Relaxed structures from a DFT study of InSb (F-43m) with P on 3.12% of the Sb sites (4.5×10²⁰ cm⁻³); periodic array of neutral dopants, at the undoped r2SCAN+rVV10 lattice

They can include metastable forms, forms that only their symmetry keeps from distorting, and reference structures, such as a clean host or a free molecule. Many lattices were held, and may come from another functional.

A doped cell (32 In, 1 P and 31 Sb atoms), relaxed in r2SCAN on the undoped crystal's lattice:
64
Lattice="13.0415 0 0 0 13.0415 0 0 0 13.0415" pbc="T T T"
In -0.001 0.001 0.009
In 6.54 0.005 0.022
In 3.237 3.257 0.023
In 9.781 3.262 0.01
In 6.521 6.521 0.001
In 13.037 6.503 0.022
In 3.261 9.781 0.001
In 9.784 9.805 0.024
Sb 4.889 4.889 1.634
Sb 1.628 8.152 1.635
Sb 8.153 8.153 1.635
Sb 4.89 11.414 1.635
Sb 1.587 1.636 1.675
Sb 8.192 1.625 1.674
Sb 11.418 4.85 1.674
Sb 11.406 11.456 1.676
In 3.253 0 3.262
In 6.525 3.259 3.261
In 3.242 6.503 3.267
In 9.782 6.517 3.261
In 0.001 9.788 3.261
In 6.54 9.802 3.267
In 9.904 0.125 3.391
In 12.919 3.14 3.39
Sb 4.889 1.631 4.892
P 11.404 1.639 4.903
Sb 1.591 4.853 4.889
Sb 8.184 4.857 4.894
Sb 4.886 8.157 4.892
Sb 11.411 8.153 4.892
Sb 1.584 11.458 4.899
Sb 8.191 11.453 4.89
In 12.915 0.127 6.407
In 9.888 3.154 6.414
In 6.524 0.001 6.522
In 3.255 3.262 6.524
In 6.535 6.507 6.516
In 13.04 6.517 6.522
In 3.236 9.805 6.516
In 9.78 9.787 6.524
Sb 1.591 1.627 8.115
Sb 8.184 1.635 8.117
Sb 11.406 4.857 8.118
Sb 1.626 8.153 8.149
Sb 4.888 11.415 8.15
Sb 11.415 11.452 8.115
Sb 4.892 4.889 8.151
Sb 8.153 8.15 8.151
In 3.242 0.005 9.766
In 9.781 0.002 9.778
In -0.001 3.261 9.777
In 6.535 3.255 9.769
In 3.26 6.522 9.782
In 9.786 6.508 9.771
In 6.52 9.782 9.781
In 13.038 9.801 9.766
Sb 4.887 1.631 11.419
Sb 11.411 1.631 11.414
Sb 1.626 4.889 11.413
Sb 8.154 4.888 11.414
Sb 4.891 8.151 11.412
Sb 11.412 8.156 11.419
Sb 1.627 11.415 11.415
Sb 8.152 11.416 11.414
